Simulation summary

Li3SeS2 (P4/mmm) by GGA-PBE => volume 15.9 Å³/atom
lonsdaleite (C), ε_biax = -0.8% in the (0001) plane by RPBE => volume 5.7 Å³/atom; vs expt.: unstrained C (P63/mmc): volume 5.56 Å³/atom (diffraction)
GeBiSb₃Te₇ (P3m1, no. 156), ε_biax = +1% in the (0001) plane by rev-vdW-DF2 => energy relative to the unstrained cell 1.317 meV/atom, mean in-plane stress, positive in tension 0.674 GPa
ordered Mo₀.₅W₀.₅S₂ (P-6m2, no. 187) by r²SCAN => calculated band gap 0.90 eV; vs expt.: Mo0.5W0.5S2 (alloy, P63/mmc): band gap 1.4 eV (photoluminescence at ambient conditions)
TaTiBa₂O₆ (P4/mmm, no. 123), strained +2.25% in shear between [100] and [001] by SevenNet-0 (machine-learned potential) => energy relative to the unstrained cell 1.852 meV/atom, shear stress 1.918 GPa
HgK₂O₂ (I4/mmm, no. 139), ε_biax = -1% in the (110) plane by GGA-PBEsol => lattice constant a 3.870 Å, lattice constant c 13.72 Å, density 5.021 g/cm³, mean distance to the nearest neighbour 2.208 Å, shortest distance from K to its first shell of neighbours 2.581 Å, longest distance from K to its first shell of neighbours 2.783 Å; vs expt.: unstrained HgK2O2 (I4/mmm): a = 3.92, c = 13.974 Å (diffraction)
Mn3NiN (P-4m2) by MACE-MPA-0 (machine-learned potential) (remark: doubtful) => shear modulus (Hill average) 98.46 GPa, Young's modulus (Hill average) 226.4 GPa, highest zone-centre vibration of the computed cell 702.2 cm⁻¹, Poisson's ratio (Hill average) 0.150, longitudinal speed of sound in a polycrystal 5.658 km/s, transverse speed of sound in a polycrystal 3.631 km/s
VW₃S₈ (Pmm2, no. 25), [100] axis strained uniaxially by -0.8% by GFN1-xTB (tight binding) => volume 16.4 Å³/atom
SnSiO4 (P2), +2% uniaxial strain along [010] by GGA-PBEsol => hole mass (harmonic mean over directions) 4.928 m_e, energy relative to the unstrained cell 0.299 meV/atom, uniaxial stress, positive in tension 0.644 GPa
CdKI₂Br (P4/mmm, no. 123) by GGA-PBEsol => lattice constant a 5.871 Å, lattice constant c 5.418 Å, density 4.315 g/cm³, mean distance to the nearest neighbour 3.057 Å
Fe₃RuSi₄ (R3, no. 146), (0001) biaxial strain, ε_∥ = +1%, ε_⊥ = 0 by GGA-PBEsol (remark: without LO-TO splitting) => highest zone-center phonon frequency 468 cm-1
CuPt-ordered GaAlAs2 (R3m) by r²SCAN => calculated smallest direct gap 1.107 eV
Pd₅Co₄Fe₃ (Pmmm, no. 47) by MACE-MPA-0 (machine-learned potential) (remark: without LO-TO splitting) => highest zone-center phonon frequency 214 cm-1
Ga5AlN6 (Cm) by SevenNet-l3i5 (machine-learned potential) => bulk modulus 176 GPa
Sc₂MgS₄ thiospinel, ε_biax = +1.5% in the (001) plane by PET-OMat-S (machine-learned potential) => volume 22.1 Å³/atom; vs expt.: unstrained Sc2MgS4 (Fd-3m): volume 21.43 Å³/atom (diffraction)
Ni3Zn2Al (P4/mmm), +2.4% uniaxial strain along [110] by GGA-PBE => mean transverse strain -1.141 %